Benchmark for C10H6Br2O2S3 (P-1)

Volume: calculated: r2SCAN+rVV10 13.36 Å³/atom | expt.: 13.64 Å³/atom (100 K, diffraction)